rutile titanium(IV) oxide (space group P42/mnm), +1.5% biaxial strain in the (001) plane, other dimensions held by DFT (PBE) (remark: without LO-TO splitting) => highest optical phonon frequency at Γ 741 cm-1; vs experimental value: unstrained TiO2 (rutile, P42/mnm): highest zone-centre phonon 826 cm⁻¹ (Raman)
BaSeTe (space group Cc) by MACE-MPA-0 (machine-learned potential) (remark: without LO-TO splitting) => highest optical phonon frequency at Γ 162 cm-1
tetragonal ordered Cd0.5Hg0.5Br2 (space group P-4m2) by PET-MAD-S 1.6+D3(BJ) (machine-learned potential) (remark: without LO-TO splitting) => highest optical phonon frequency at Γ 191 cm-1
orthorhombic AsIn3Sb2 (space group Imm2), +2.25% biaxial strain in the (001) plane, other dimensions held by PET-OMAD-S (machine-learned potential) (remark: without LO-TO splitting) => highest optical phonon frequency at Γ 194 cm-1
hexagonal tungsten monocarbide (space group P-6m2), -1.5% biaxial strain in the (0001) plane by PET-OMat-S (machine-learned potential) (remark: without LO-TO splitting) => highest optical phonon frequency at Γ 630 cm-1
orthorhombic BiClFe (space group Pmn21) by SevenNet-0 (machine-learned potential) (remark: doubtful: it relaxed to a cell whose proportions differ from the given one's by over 8%; without LO-TO splitting) => highest optical phonon frequency at Γ 243 cm-1
rhombohedral LiSbTe2 (space group R-3m) by PET-OMAD-S (machine-learned potential) (remark: without LO-TO splitting) => highest optical phonon frequency at Γ 240 cm-1
orthorhombic InOF (indium oxide fluoride) (space group Fddd), +6.75% shear strain between [100] and [010] by r2SCAN+rVV10 (remark: without LO-TO splitting) => highest optical phonon frequency at Γ 647 cm-1
rock-salt HfN (space group Fm-3m) by DFT (PBE) (remark: without LO-TO splitting) => highest optical phonon frequency at Γ 485 cm-1
Ge (space group P63/mmc) by PET-OMat-S (machine-learned potential) (remark: without LO-TO splitting) => highest optical phonon frequency at Γ 103 cm-1; vs experimental value: highest zone-centre phonon 299 cm⁻¹ (4-layer polytype, powder, Raman)
cubic AsO3Pb (space group Fm-3m) by DFT (PBEsol) (remark: without LO-TO splitting) => highest optical phonon frequency at Γ 600 cm-1
ordered GeS0.5Se0.5, freestanding sheet by SevenNet-l3i5 (machine-learned potential) (remark: without LO-TO splitting) => highest optical phonon frequency at Γ 264 cm-1